At the r2SCAN level, PbLu (Cmcm) (remark: without LO-TO splitting) shows a highest phonon wavenumber at q = 0 (without LO–TO splitting) of 125 cm-1. According to optB86b-vdW, Ga$_{2}$In$_{2}$Sb$_{3}$As (P3m1) has a mean density of states in a window of roughly ±0.2 eV centred on E$_{F}$ of 0.089 states/eV per atom. According to PET-OMat-S (machine-learned potential), Mn$_{2}$Y$_{4}$Zn$_{3}$Mg$_{3}$ (I4/mmm) has a frequency of the highest optical mode at Γ in the computed cell of 260.2 cm-1. According to MS-PBEl, Sr2Ca2SbBiO (I4mm) (-2% uniaxial strain along [001]) has a strain energy E$_{s}$ of 2.730 meV atom⁻¹ and an axial stress under uniaxial loading (tensile positive) of -1.462 GPa. According to PBEsol, AlKPH (P6$_{3}$mc) has a density of 2.048 g/cm3, an average nearest-neighbor distance of 2.072 angstrom, a unit-cell parameter a of 3.922 angstrom, a c lattice constant of 11.94 angstrom and an average nearest-neighbor distance at the 3-coordinate K site of 2.563 angstrom. According to HSE06, HgZn4SSe4 (R3m) (+1% biaxial strain in the (10-10) plane) has an atomic volume of 23.9 A^3/atom. Experiment gives Au2Nb (P6/mmm) a volume of 16.69 Å³/atom (diffraction). At the r2SCAN level, Au$_{2}$Nb (I4/mmm) shows an atomic volume of 17.4 A^3/atom. At the r2SCAN+D3(BJ) level, Zn$_{2}$SiGeSe$_{6}$ (R3) shows a formation enthalpy of -0.39 eV per atom. In experiments on CdSe (P63mc), the volume is 28.05 Å³/atom (diffraction). At the PET-OMat-S (machine-learned potential) level, CdSe (Fm-3m) shows an atomic volume of 23.7 A^3/atom. According to PBEsol+SOC, Co$_{4}$IrNb (F$\bar{4}$3m) has a mean density of states in a window of roughly ±0.2 eV centred on E$_{F}$ of 1.536 states/eV per atom, a largest on-site spin moment of 1.400 μB and a maximum absolute local orbital moment of 0.096 μB. According to MACE-MPA-0 (machine-learned potential), PdVSb (F$\bar{4}$3m) (at 2.5 GPa) has an atomic volume of 19.3 A^3/atom. At the revTPSS level, Ag$_{4}$SiGeSe$_{6}$ (Cm) (on the lattice of Ag4SiGeS6) shows a mean density of states in a window of roughly ±0.4 eV centred on E$_{F}$ of 0.076 states/eV per atom.